When MnScGaS4 (space group Pnma) is calculated with Boltzmann equation in r2SCAN, the share of the lattice thermal conductivity that is tunnelling between modes at 300 K by the Boltzmann equation in r2SCAN is 11.00 % and the mean width of the phonons, as a share of their frequency, at 300 K by the Boltzmann equation in r2SCAN is 2.60 %. We ran r2SCAN+rVV10 on the (11-20) facet of LiBiSnTe3 (space group P3m1, trigonal) and found that its surface energy is 0.51 J/m². We ran r2SCAN+rVV10, with independent particles on Pd4As3Se5 (space group R3, rhombohedral) and found that its film's extinction coefficient k at 248 nm is 1.90 and its film's refractive index n at 248 nm is 1.67. When orthorhombic YAlO3 is calculated with r2SCAN+U, the bulk modulus is 210 GPa. Experiment gives it a bulk modulus of 204 GPa (room-temperature measured value quoted from Poirier). When Sc4Ni3Ga (space group R-3m) is calculated with G₀W₀@r2SCAN, the lifetime of electrons at 2 eV by G0W0 is 6.9 fs, the inelastic mean free path of electrons at 2 eV by G0W0 is 1.63 nm, the inelastic mean free path of electrons at 5 eV by G0W0 is 0.3 nm, the lifetime of holes at 2 eV by G0W0 is 4.4 fs and the inelastic mean free path of holes at 2 eV by G0W0 is 0.4 nm. When PrNi2Bi2 (space group P4/nmm, tetragonal) is calculated with r2SCAN+rVV10, the volume is 21.5 Å³ per atom. When Mg3In2Se6 (space group R3) is calculated with r2SCAN+rVV10, the bulk modulus is 35 GPa. When ZnNiP4O12 (space group C2/c, monoclinic) is calculated with r2SCAN+U, the density is 3.48 g/cm³ and the energy above competing phases is 2 meV/atom. We ran DFT-r2SCAN on NdAsO4 (space group I41/a) and found that its electronic permittivity by r2SCAN is 3.71. When Hg2Cd2ZnTe5 (space group C2, monoclinic) is calculated with TASK, the computed band gap is 1.00 eV. When the (001) facet of TlLa4Te3 (space group I4/mmm, tetragonal) is calculated with r2SCAN+rVV10, the surface energy is 0.67 J/m². We ran isotropic Eliashberg theory in r2SCAN on L12 Ag3In and found that its superconducting temperature by isotropic Eliashberg theory is 0.0 K. When BaPd5P3 (space group Cmcm, orthorhombic) is calculated with DFT-r2SCAN, the plasma energy in r2SCAN is 2.55 eV, the resistivity at 300 K of a square wire 8 nm wide in r2SCAN is 67.5 μΩ cm, the phonon-limited resistivity at 77 K by Ziman's formula in r2SCAN is 16.07 μΩ cm, the Drude lifetime of the electrons at 300 K in r2SCAN is 8.6 fs, the rise of the phonon-limited resistivity with temperature at 300 K is 0.358 % per K and the ratio of the highest to the lowest resistivity by direction in r2SCAN is 3.43. We ran HSEsol on Mg2CdSe3 (space group Cmc21) and found that its computed least direct gap is 2.88 eV, its computed band gap with spin-orbit coupling is 2.75 eV, its density is 4.15 g/cm³ and its energy above competing phases is 17 meV/atom. We ran DFT-r2SCAN on SrCa2Zn2 (space group Cmmm, orthorhombic) and found that its bulk modulus is 25 GPa. When Sr2Cu(AsO4)2 (space group C2/m, monoclinic) is calculated with r2SCAN+U, the shear modulus is 20 GPa and the Young's modulus is 54 GPa. When Ca3Al2Ge3O12 garnet is calculated with r2SCANh, the static dielectric constant is 8.9. When V3W5 (space group P4/mmm, tetragonal) is calculated with the Boltzmann equation for a metal (r2SCAN, scaled by Ziman's formula, with PBEsol's spin-orbit correction), the phonon-limited resistivity at 77 K by Ziman's formula in r2SCAN, with any correction for spin-orbit coupling is 0.63 μΩ cm. We ran ensemble Monte Carlo (on r2SCAN's valleys corrected by HSE06, with an input set by hand) on HfSe3 (space group P2_1/m, monoclinic) (bands: hse06, direction: fastest, kelvin: 300, field: 100, length: 50, deformation: 0.7) (remark: with an input chosen by hand, with couplings borrowed from higher states) and found that its drift velocity of electrons at 100 kV/cm is 1.30 10⁷ cm/s, its mean energy of electrons at 100 kV/cm is 0.169 eV, its mean velocity of electrons over their first 50 nm at 100 kV/cm is 1.37 10⁷ cm/s and its electron mobility along the field by Monte Carlo is 230 cm²/(V s). When NaGaW2O8 (space group P2/c, monoclinic) is calculated with AMSET without the carriers' screening of phonons (r2SCAN's bands fitted to HSE06's, with spin-orbit coupling), the share of polar phonons in the pure crystal's scattering of electrons at 900 K is 97 %, the ratio of the best axis's peak power factor with electrons at 900 K by AMSET to the worst axis's at that doping is 79.0, the peak power factor with electrons at 900 K by AMSET along the best axis is 1.8 μW/(cm K²), the conductivity with 10¹⁹ electrons per cm³ at 900 K by AMSET is 0.00 S/cm and the mobility with 10¹⁹ electrons per cm³ at 900 K by AMSET is 0.0 cm²/(V s). When YHfN2 (space group R-3m, rhombohedral) is calculated with Ziman's formula (on r2SCAN's electron-phonon coupling, with PBEsol's spin-orbit correction), the rise of the phonon-limited resistivity with temperature at 300 K in r2SCAN, with any correction for spin-orbit coupling is 0.461 % per K. We ran DFT-r2SCAN on Ti3SiO8 (space group P-43m, cubic) and found that its computed band gap is 2.48 eV. When ZrSn2O6 (space group P4_2/mnm, tetragonal) is calculated with DFT-r2SCAN, the bulk modulus is 209 GPa. We ran r2SCAN+rVV10 on the (213) facet of CaZnSn2As4 (space group I-4, tetragonal) and found that its surface energy is 0.61 J/m². We ran phonons alone in PBEsol, at 300 K on Ti3GeO (space group Cmcm, orthorhombic) and found that its mean free path of electrons at 300 K is 3.8 nm. When ordered Mg0.5Zn0.5Se (space group P-4m2, tetragonal) is calculated with HISS, the computed band gap by HISS is 3.39 eV and the computed excess of the least direct gap over the band gap by HISS is 0.00 eV. When R-Nb2O5 (space group C2/m) is calculated with DFT-HSE06, the computed band gap is 3.73 eV. In experiments on Nb2O5 (phase not stated), the band gap is 3.4 eV (approximate). When Cd3BeS4 (space group Pmn2_1, orthorhombic) (temperature: 300) is calculated with DFT-HSE06, the lattice thermal conductivity along c at 300 K by the Boltzmann equation in HSE06 is 6.77 W/(m K). We ran DFT-HSE06 on Sr3CaTi4O12 (space group Pm, monoclinic) and found that its volume is 11.7 Å³ per atom. When ZrRhP (space group Pnma) is calculated with DFT-r2SCAN, the bulk modulus is 210 GPa. We ran PBEsol, with independent particles on Mg3ZnGa3 (space group C2/m, monoclinic) (gap: HSE06, wavelength: 365, period: 100, width: 30, height: 150) and found that its film's refractive index n at 365 nm is 1.04 and its film's extinction coefficient k at 365 nm is 3.90. We ran DFT-r2SCAN on Cr5B3 (space group I4/mcm, tetragonal) and found that its density is 6.73 g/cm³, its energy above competing phases is 39 meV/atom, its cohesive energy is 4.78 eV/atom and its states at Fermi level is 0.70 per eV per atom.